Simulation summary

1. Sn4BiTe5 in I4/m, (110) surface, 14.1 Å film: PET-MAD-S 1.6 (machine-learned potential) surface energy γ 0.25 J m⁻²
2. Ga2AlFe9 in No. 164: HSE03 DOS near EF (about ±0.4 eV) 0.504 states/eV per atom, spin polarization ratio near the Fermi energy -47.38 %, highest spin moment of any atom 3.038 μ_B, alloy formation enthalpy from the Pm-3m parent compounds Fe3Ga and Fe3Al 0.568 meV per atom
3. Al7Cu in No. 1, point defect V(Al)[0] (next to 8 Al and 4 Cu), 32-site supercell: PBEsol+D3 DOS near EF (about ±0.4 eV) 0.356 states/eV per atom
4. HgAg2SiS4 in No. 31, point defect Zn(Hg), substitution level 1/4: r²SCAN+D3(BJ)-ATM substitution energy -1.36 eV
5. Ni4Pt4Cu in I4/mmm: SOGGA total magnetic moment per atom 0.43 Bohr magnetons per atom
6. RhMoP in No. 62, (010) face, film thickness 7.8 Å: HISS DOS near EF (about ±0.2 eV) 0.589 states/eV per atom
7. NiIr2Sc3 in No. 123, (101) face, film thickness 9.0 Å: r²SCAN work function Φ 3.33 eV
8. CdSe in No. 59, (100) face, film thickness 4.3 Å: MACE-MPA-0 (machine-learned potential) surface energy γ 0.19 J m⁻²
9. Rh2CoS4 in No. 227: GGA-PBEsol cell volume per atom 15.4 Å³/atom
10. Zn3Cu2Au4 in No. 12, (001) face, film thickness 17.7 Å: HSE DOS near EF (about ±0.2 eV) 0.230 states/eV per atom
11. Bi2PdLa in No. 129, (100) face, film thickness 9.3 Å: r²SCAN+SOC surface energy γ 0.68 J m⁻²
12. Zn3Ca2 in No. 71, (100) face, film thickness 6.6 Å: GGA-PBEsol DOS near EF (about ±0.2 eV) 0.668 states/eV per atom
13. Ga2Ag3Au8 in No. 65, point defect Ag(Au)[0] (9-fold site), 26-atom supercell, referenced to the pure elements: HSE (remark: doubtful: it includes the strain energy of another functional's geometry) E_form 0.20 eV
14. Ti7MoCN3 in Cm, neutral Mo interstitial, 36-atom cell, from the pure elements: BEEF-vdW (remark: doubtful: it includes the strain energy of another functional's geometry) E_form 3.93 eV
15. CaPS3, 2D sheet: r²SCAN ionisation energy 7.15 eV
16. CoCaNaH6 in No. 216, (110) face, film thickness 7.3 Å: HSE electron affinity (EA) 2.06 eV
17. BaCu2Al3 in Cmcm, Au substituting for Cu, 1 in 8: HSE DOS near EF (about ±0.4 eV) 0.218 states/eV per atom
18. Y2Ba2Ge2O in No. 139, (100) face, film thickness 11.6 Å: r²SCAN average distance from each atom to its closest neighbor 2.740 angstrom, slab thickness between the outermost nuclei 9.470 angstrom, minimum nearest-neighbour distance 2.210 angstrom
19. ordered Hf0.5Ti0.5CoCuAl in No. 115, point defect V(Al)[0] (14-fold site), 32-atom supercell, referenced to the pure elements: PET-OMat-S (machine-learned potential) E_form 3.15 eV
20. Ni9Pt2Co in No. 164: HSE DOS near EF (about ±0.4 eV) 0.259 states/eV per atom, spin polarization ratio near the Fermi energy -32.73 %, highest spin moment of any atom 2.160 μ_B, alloy formation enthalpy from the Pm-3m parent compounds PtNi3 and CoNi3 -70.07 meV per atom
21. In3Yb, thin film exposing the (111) face, ~8 Å thick: GGA-PBEsol work function Φ 3.67 eV
22. CrB-type YSi: HISS DOS near EF (about ±0.4 eV) 0.400 states/eV per atom
23. ScRbTe2 in No. 160: HSE calculated maximum gap around the Fermi energy 1.726 eV, calculated gap between the highest occupied and lowest unoccupied levels 1.726 eV
24. Cu2BaSi in No. 194, (10-10) face, film thickness 10.7 Å: HSE12s calculated bandgap 0.00 eV
25. rhombohedral TaBiBa2O6, point defect W(Ta), substitution level 1/4: GGA-PBEsol substitution energy 3.53 eV
26. BaYAgS2Se in Cmcm, Br substituting for Se, 1 in 6: r²SCAN substitution energy 1.08 eV
27. Al3AgSc3Ge2 in No. 157, point defect Al(Sc)[0], 27-site supercell: AM05 DOS near EF (about ±0.4 eV) 0.497 states/eV per atom
28. SnNbS4 in No. 12, 2D sheet, 2-layer-thick film: r²SCAN+D3(BJ) DOS near EF (about ±0.2 eV) 0.441 states/eV per atom
29. β-Ga2Se3 in No. 9: HSE cell volume per atom 25.3 Å³/atom [measured: volume 24.56 Å³/atom (diffraction)]
30. Au5Sb3 in No. 25, point defect V(Sb)[0] (site 1 of 3), 32-site supercell: HSE03 DOS near EF (about ±0.4 eV) 0.344 states/eV per atom
31. TlInSb4 in P6/mmm, neutral Sb-on-Tl antisite, 36-atom cell, from the pure elements: GGA-PBEsol (remark: doubtful) E_form 0.71 eV
32. marcasite-type OsTe2, (100) face, film thickness 15.8 Å: HISS calculated bandgap 0.00 eV